First-principles data

Formula & Space group & Case & Functional & Result & lab value \\
\hline
cubic Al3Ti & - & - & r²SCAN & lattice constant a 3.954 Å; calculated density 3.459 g/cm^3; mean nearest-neighbour distance 2.796 Å; average distance between Ti and its 12 nearest neighbours 2.796 Å & a = 4.001 Å (metastable L1_2, AuCu3 type, made by mechanical alloying); Al3Ti (D0_22, I4/mmm): density = 3.369 g/cm³ \\
rhombohedral In5N4P & R3m & -0.75% uniaxial deformation along [0001] & r²SCAN & lattice constant a 3.642 Å; c 45.13 Å; calculated density 6.353 g/cm^3; mean nearest-neighbour distance 2.192 Å; minimum first-shell distance around N 2.140 Å; longest N–X distance (X = first-shell neighbor) 2.207 Å & - \\
Sr2AlO3H & I4mm & -3% biaxial strain in the (110) plane & r²SCAN & lattice constant a 3.719 Å; c 12.46 Å; calculated density 4.848 g/cm^3; mean nearest-neighbour distance 2.086 Å; minimum first-shell distance around Sr 2.441 Å; longest Sr–X distance (X = first-shell neighbor) 2.703 Å & - \\
orthorhombic zirconium selenide (Zr2Se) & Cmcm & - & r²SCAN & lattice constant a 3.508 Å; b-axis length 6.084 Å; c 12.33 Å; calculated density 6.595 g/cm^3; mean nearest-neighbour distance 2.774 Å; average distance between Se and its 6 nearest neighbours 2.774 Å & - \\
monoclinic CoCu3 intermetallic & C2/m & - & GGA-PBEsol & lattice constant a 4.309 Å; b-axis length 2.486 Å; c 8.389 Å; calculated density 9.360 g/cm^3; mean nearest-neighbour distance 2.486 Å; average distance between Cu and its 12 nearest neighbours 2.503 Å & - \\
tetragonal zinc gallium tin nitride (ZnGa2SnN4) & I-4 & - & r²SCAN & lattice constant a 4.638 Å; c 9.197 Å; calculated density 6.373 g/cm^3; mean nearest-neighbour distance 1.976 Å & - \\
LiNbO3-type TiZnO3 & R3c & +0.8% uniaxial deformation along [1-100] & r²SCAN & lattice constant a 5.109 Å; c 13.72 Å; calculated density 5.208 g/cm^3; mean nearest-neighbour distance 1.888 Å; minimum first-shell distance around O 1.855 Å; longest O–X distance (X = first-shell neighbor) 2.251 Å & unstrained TiZnO3 (R3c): a = 5.095, c = 13.718 Å (powder X-ray diffraction); unstrained TiZnO3 (R-3): density = 5.12 g/cm³ (298 K) \\
rhombohedral Ag2ZnIn intermetallic & R3m & - & r²SCAN & lattice constant a 4.467 Å; c 13.46 Å; calculated density 8.485 g/cm^3; mean nearest-neighbour distance 2.698 Å & - \\
orthorhombic Al4InP3As2 & Imm2 & (001)-plane biaxial strain: -2.4% & HSE & lattice constant a 3.891 Å; b-axis length 19.45 Å; c 5.773 Å; calculated density 3.539 g/cm^3; mean nearest-neighbour distance 2.381 Å; minimum first-shell distance around Al 2.344 Å & - \\
delafossite AlAgO2 & R-3m & (0001)-plane biaxial strain: -1.6% & r²SCAN & lattice constant a 2.833 Å; c 18.46 Å; calculated density 6.477 g/cm^3; mean nearest-neighbour distance 1.952 Å; minimum first-shell distance around O 1.899 Å; longest O–X distance (X = first-shell neighbor) 2.111 Å & unstrained AlAgO2 (3-layer polytype, R-3m): a = 2.89, c = 18.27 Å (powder) \\
rhombohedral sodium bismuth selenide (NaBiSe2) & R-3m & - & r²SCAN & lattice constant a 4.199 Å; c 21.15 Å; calculated density 6.015 g/cm^3; mean nearest-neighbour distance 2.977 Å & NaBiSe2 (NaCl type, disordered cations, Fm-3m): density = 6.4 g/cm³ (powder, pycnometer) \\
rhombohedral ordered In0.5Al0.5P & R3m & - & HSE & lattice constant a 4.019 Å; c 39.48 Å; calculated density 3.676 g/cm^3; mean nearest-neighbour distance 2.426 Å & - \\
Y3Co2Ni & P4/mmm & - & r²SCAN & lattice constant a 3.389 Å; c 10.09 Å; calculated density 6.349 g/cm^3; mean nearest-neighbour distance 2.917 Å; average distance between Ni and its 8 nearest neighbours 2.927 Å & - \\
orthorhombic PtAu5 intermetallic & Cmmm & (100)-plane biaxial strain: -3.6% & r²SCAN & lattice constant a 4.400 Å; b-axis length 11.64 Å; c 3.927 Å; calculated density 19.48 g/cm^3; mean nearest-neighbour distance 2.751 Å; minimum first-shell distance around Au 2.746 Å & - \\
rhombohedral scandium zirconium nitride (Sc2ZrN2) & R-3m & - & r²SCAN+D3(BJ) & lattice constant a 3.222 Å; c 23.79 Å; calculated density 4.872 g/cm^3; mean nearest-neighbour distance 2.217 Å & - \\
hexagonal SiO2 & P6_322 & +0.8% uniaxial deformation along [0001] & HSE & lattice constant a 5.062 Å; c 8.623 Å; calculated density 2.085 g/cm^3; mean nearest-neighbour distance 1.608 Å; minimum first-shell distance around O 1.607 Å; longest O–X distance (X = first-shell neighbor) 1.609 Å & unstrained SiO2 (hexagonal quartz-like): density = 2.65 g/cm³; unstrained SiO2 (β-tridymite (intermediate), P6322): a = 5.01 Å \\